DFT results

compound	space group	method	remark	formation energy [eV per atom]	measured
RhCo3Ni4Al8	P4/mmm	PET-OMat-S (machine-learned potential)	-	-0.7	-
LiTaNCl	P-6m2, No. 187	PBEsol	-	-0.8	-
SnZnO2	P-4m2, No. 115	PBE	-	-1.1	-
Ta3NiSi4	Pm, No. 6	r2SCAN	doubtful: it includes the strain energy of another functional's geometry	-0.3	-
AgAu2VO4	C2/c	PBE+U	-	-1.1	-
MnCuInAl	P4mm	PET-OMat-S (machine-learned potential)	-	0.0	-
ZrNbF6	Fm-3m	PBE	-	-3.2	-
Pb2CGe	R3m, No. 160	PET-MAD-S 1.6 (machine-learned potential)	-	1.0	-
Li7Au2N3	R-3m	PBE	-	-0.3	-
LiO4Cl	Cmcm	PBEsol	-	-0.7	LiO4Cl (Pnma): formation enthalpy -381 kJ/mol, or -0.6581 eV/atom (298.15 K, evaluated thermochemical table)
AuCu3-type LuPd3	-	r2SCAN	doubtful: it includes the strain energy of another functional's geometry	-0.9	-
MgSnO2	P4mm, No. 99	PBE+D3(BJ)	-	-1.8	-
AlB2N3	P3m1, No. 156	rVV10	-	-0.7	-
Ga2AsN	Cm	revTPSS	doubtful: it includes the strain energy of another functional's geometry	-0.2	-
TaZr2C2Si	P3m1, No. 156	rev-vdW-DF2	doubtful: it includes the strain energy of another functional's geometry	-0.8	-
Li2HgSiTe4	I-42m, No. 121	r2SCAN	-	-0.5	-
PbZnS2	P-6m2, No. 187	rev-vdW-DF2	-	-0.5	-
Y3Fe3Ge2Si	P63/mmc	PBE	-	-0.4	-
tungsten carbide (WC)	P6_3mc, No. 186	r2SCAN	-	0.4	WC (simple hexagonal metal sublattice, P-6m2): formation enthalpy -41 kJ/mol (298 K)
Zr2TiVSi4	Pmmm, No. 47	PET-MAD-S 1.6 (machine-learned potential)	-	-0.4	-
palladium disulfide (PdS2)	Pbca, No. 61	r²SCAN+rVV10	doubtful: it includes the strain energy of another functional's geometry	-0.4	formation enthalpy -81 kJ/mol, or -0.28 eV/atom (298 K, thermochemical tables)
ZrSi5Ge5C	Cm, No. 8	revPBE	-	0.1	-
spinel zinc orthostannate	Fd-3m, No. 227	SevenNet-l3i5 (machine-learned potential)	-	-1.4	-
Hf3Zr2O10	I4/mmm, No. 139	r2SCAN	-	-3.8	-